Q: What does PET-MAD-S 1.6 (machine-learned potential) give for Mg2ZnHg3Se3Te3 in Cm?
A: The compression modulus is 43 GPa.

Task: estimate the DFT-HSE06 result for La3Bi6Sb2As in C2/m, No. 12.
Answer: cell volume per atom 29.5 Å³/atom

Task: estimate the DFT-r2SCAN result for Ta2AlSn3 in Fmm2.
Answer: computed band gap 0.00 eV

Task: estimate the rVV10 result for Sn3Ge3Se2Te4 in Cm, No. 8 (external pressure of 6 GPa) (remark: without LO-TO splitting).
Answer: highest Γ-point phonon frequency 171 cm^-1

Task: estimate the HISS result for PbAl4Sb4S in R3m, No. 160.
Answer: computed min. direct gap 1.439 eV and hole eff. mass (directional harmonic avg.) 0.279 m_e

Task: estimate the DFT-HSE06 result for ScCu2Ga4 in R-3m, No. 166.
Answer: cell volume per atom 16.1 Å³/atom

In the lab, IrGa2 (Cmcm) shows a volume of 15.32 Å³/atom (diffraction).
Q: What does optB88-vdW give for IrGa2 in Fm-3m, No. 225?
A: The cell volume per atom is 17.6 Å³/atom.

Task: estimate the DFT-r2SCAN result for Cu5Sn2 in P4/mmm, No. 123.
Answer: density of states within about 0.2 eV of the Fermi energy 0.297 states/eV per atom